Calculated properties

- TiWAlC in P-3m1: r²SCAN+SOC atomic volume 13.4 A^3/atom
- BeZn3Se4 in I-42m: PET-MAD-S 1.6 (machine-learned potential) atomic volume 21.2 A^3/atom
- WC-type MoP, [0001]–[11-20] shear strain: +3%: hybrid DFT (HSE06) theoretical band gap E_g 0.00 eV; vs expt.: unstrained MoP (P-6m2): band gap 0 eV (a metal, no gap)
- Ru4Al3Ge in Im-3m: vdW-DF3-opt1 formation energy per atom -0.56 eV/atom
- VSnS2Se2 in P-3m1, +2% biaxial strain in the (0001) plane, other dimensions held: HSEsol magnetic moment 0.17 μB per atom
- Al7As6Sb in R3m: PET-OMAD-S+D3(BJ) (machine-learned potential) single-crystal elastic constant C44 30.48 GPa, VRH Poisson's ratio 0.289, Vickers hardness (empirical model) 5.112 GPa, longitudinal wave speed c_L in a polycrystal 5.396 km s⁻¹, speed of sound (shear waves, polycrystal) 2.939 km s⁻¹, Debye temperature derived from elastic moduli 343.2 K
- Ag2YGaSe4 in I-4: PBE0 theoretical band gap E_g 2.88 eV
- Zn8SeTe7 in P-42m: N12 formation energy per atom -0.43 eV/atom
- Zr6In2N in Fm-3m: PET-OMAD-S (machine-learned potential) K_0 114 GPa
- K2Cd2SnTe4 in C2/m: PET-MAD-S 1.6 (machine-learned potential) shear modulus (VRH average) 10.78 GPa, Hill-averaged Young's modulus 27.45 GPa, VRH Poisson's ratio 0.274, longitudinal wave speed c_L in a polycrystal 2.658 km s⁻¹, speed of sound (shear waves, polycrystal) 1.484 km s⁻¹, Debye temperature derived from elastic moduli 150.2 K
- SrSn5Te6 in C2/m: PET-OMat-S (machine-learned potential) shear modulus (VRH average) 18.82 GPa, Hill-averaged Young's modulus 48.15 GPa, VRH Poisson's ratio 0.279, longitudinal wave speed c_L in a polycrystal 3.231 km s⁻¹, speed of sound (shear waves, polycrystal) 1.789 km s⁻¹, Debye temperature derived from elastic moduli 183.1 K
- wurtzite InN in P63mc, +1.8% shear strain between [1-100] and [11-20]: DFT (r2SCAN) ΔE vs. the undeformed cell 0.900 meV per atom, shearing stress 1.022 GPa
- 1T-TiS2 in P-3m1: r²SCAN+D3(BJ) (remark: doubtful: the gap is so narrow that the bands may be crossed or inverted) theoretical band gap E_g 0.12 eV; vs expt.: band gap 0.3 eV (give or take 0.1, an indirect gap, at an unstated temperature, by angle-resolved photoemission, on a nearly stoichiometric sample)
- AlSe in R-3m: HSE06+D3(BJ) lowest optical phonon frequency at Γ (imaginary shown as negative) 66.33 cm^-1
- La2Si in Cmcm: DFT (PBEsol) (remark: without LO-TO splitting) top zone-centre optical mode 254 cm^-1
- CoIn2 in I4/mcm: N12 (remark: doubtful) electronic DOS in a window of about ±0.2 eV centered on the Fermi energy 0.741 states/eV per atom
- CdZnSi2As4 in I-4: PBE0 K_0 73 GPa
- Cd3In2GaP3Se3 in Cm, +0.8% (010) biaxial strain: DFT (r2SCAN) ΔE vs. the undeformed cell 1.211 meV per atom, direction-averaged in-plane stress σ_ip (positive for tension) 0.924 GPa
- AgBrCl in P21/m, +2% [010] uniaxial strain, lateral dimensions fixed: r²SCAN+D4 electronic DOS in a window of about ±0.2 eV centered on the Fermi energy 0.757 states/eV per atom
- Ta2Zr2Ru in I4/mmm: hybrid DFT (HSE06) (remark: doubtful: it includes the strain energy of another functional's geometry) formation energy per atom -0.17 eV/atom
- MgSnO2 in I4mm: r²SCAN+D3(BJ) (remark: without LO-TO splitting) top zone-centre optical mode 591 cm^-1
- Cs2CaI4 in I4/mmm: vdW-DF3-opt2 atomic volume 48.9 A^3/atom
- WSSe in P-6m2, [1-100]–[0001] shear strain: +1.2%: DFT-LDA theoretical band gap E_g 0.86 eV; vs expt.: WSSe (P3m1): optical gap 1.9 eV (film, 1 layer, 0 K, photoluminescence)
- ZrRuS in F-43m: DFT (r2SCAN) ρ 7.112 g/cm³, nearest-neighbor distance averaged over all atoms 2.572 angstrom, lattice parameter a 5.939 angstrom, average distance from the S site to its 4 nearest neighbors 2.572 angstrom